First-principles data

Within r²SCAN, NbMnFe4 (P-6m2) is found to have a density of states within about 0.4 eV of the Fermi level of 0.536 states/eV per atom, a spin polarisation near the Fermi level of 4.37 % and a largest spin moment on one atom of 3.546 μB. Within SevenNet-0 (machine-learned potential), orthorhombic MgZnZr4O10 (Amm2) is found to have a formation energy of -3.01 eV per atom. t-ZrO2 (at 5 GPa) was studied in GW (G0W0@PBE), where its calculated smallest direct gap equals 5.714 eV. When ZrO2 (tetragonal, P42/nmc) is measured, the smallest direct gap is 5.87 eV (film, nanostructure, 5 nm layers in Al2O3 nanolaminate, Al2O3 absorption subtracted, optical transmission and reflection). Within GGA-PBEsol, trigonal MgSiN2 (P3m1) is found to have a volume of 10.9 Å³ per atom. B2NSb (Imm2) was studied in rev-vdW-DF2, where its volume equals 14.8 Å³ per atom. Within rigid-ion Morse (force field), FeScO3 (R32) (remark: not the ground state) is found to have a volume of 10.7 Å³ per atom. tetragonal CdAs2 (I4_122) was studied in HSE06@PBE, where its calculated smallest direct gap equals 1.417 eV. Nb2CAs MAX phase was studied in GGA-PBEsol, where its density of states within about 0.2 eV of the Fermi level equals 0.362 states/eV per atom. tetragonal FeCo2Ni (P4/mmm) was studied in GGA-PBEsol, where its lattice constant a equals 3.475 Å, its lattice constant c equals 3.498 Å, its density equals 9.137 g/cm³ and its mean distance to the nearest neighbour equals 2.457 Å. Within GGA-PBEsol, cubic perovskite SrCrO3 (Pm-3m) is found to have a density of 5.745 g/cm³, a mean distance to the nearest neighbour of 2.049 Å, a lattice constant a of 3.785 Å and a mean distance from the Cr site to its 6 nearest neighbours of 1.893 Å. In the lab, it shows a = 3.819 Å (cubic perovskite). tetragonal Pb2ZrTiO6 (P4mm) (+1.5% strain along [100], no Poisson relaxation) was studied in GGA-PBE, where its calculated band gap equals 1.60 eV. trigonal In3P2Sb (P3m1) was studied in AM05 (remark: doubtful), where its elastic constant C44 equals 23.70 GPa, its Poisson's ratio (Hill average) equals 0.310, its Vickers hardness (empirical estimate) equals 3.502 GPa, its longitudinal speed of sound in a polycrystal equals 4.080 km/s, its transverse speed of sound in a polycrystal equals 2.143 km/s and its elastic Debye temperature equals 232.4 K. orthorhombic CdSn2ZnO4 (Imm2) was studied in MACE-MPA-0 (machine-learned potential), where its lowest optical phonon at the zone centre (negative if imaginary) equals 60.70 cm⁻¹. orthorhombic Ag4CuNiSb2 (Pmm2) was studied in MACE-MPA-0 (machine-learned potential), where its volume equals 18.0 Å³ per atom. Within GGA-PBEsol, tetragonal SiO2 (I4_1/amd) is found to have an electron effective mass of 0.42 electron masses. In experiments on SiO2 (amorphous), the electron mass is 0.5 m_e (film, tunnelling effective mass, thermally grown thin oxide, Fowler-Nordheim tunnelling). Within PET-MAD-S 1.6 (machine-learned potential), tetragonal CdZnCl4 (I-4) (-1% (100) biaxial strain) is found to have an energy relative to the unstrained cell of 0.230 meV/atom and a mean in-plane stress, positive in tension of -0.140 GPa. Within r²SCAN, rhombohedral Ru4GeSi3 (R3) (+1.5% (0001) biaxial strain) is found to have a lattice constant a of 6.785 Å, a lattice constant c of 8.222 Å, a density of 8.528 g/cm³, a mean distance to the nearest neighbour of 2.407 Å, a shortest distance from Si to its first shell of neighbours of 2.405 Å and a longest distance from Si to its first shell of neighbours of 3.002 Å. Within r²SCAN, β-Fe2PO5 (ε_[110] = -0.5%, uniaxial) (remark: doubtful: the result may have an error that comes from the set-up or the analysis) is found to have a density of states within about 0.4 eV of the Fermi level of 0.127 states/eV per atom. Within r²SCAN, monoclinic GaAlO3 (Cm) (ε_[001] = +1.6%, uniaxial) is found to have a calculated smallest direct gap of 4.062 eV. Experiment gives GaAlO3 (alloy, R-3c) a band gap of 6.45 eV (film, XPS energy-loss onset). tetragonal TaNbS5 (I4mm) was studied in GGA-PBEsol, where its density of states within about 0.2 eV of the Fermi level equals 0.459 states/eV per atom. Within LDA, monoclinic VHf2TaO8 (P2/m) is found to have a calculated band gap of 0.00 eV. Within AM05, RbLiSO4 (P63) (remark: doubtful: it includes the strain energy of another functional's geometry) is found to have a formation energy of -1.92 eV per atom. Within optB88-vdW, tetragonal Al4PSb3 (P-4m2) (sheared by +4.5% between the [001] and [110] axes) is found to have a calculated band gap of 0.80 eV. TaSbO5 (Pmc21) was studied in MACE-MPA-0+D3(BJ) (machine-learned potential) (remark: doubtful), where its lowest optical phonon at the zone centre (negative if imaginary) equals 33.75 cm⁻¹.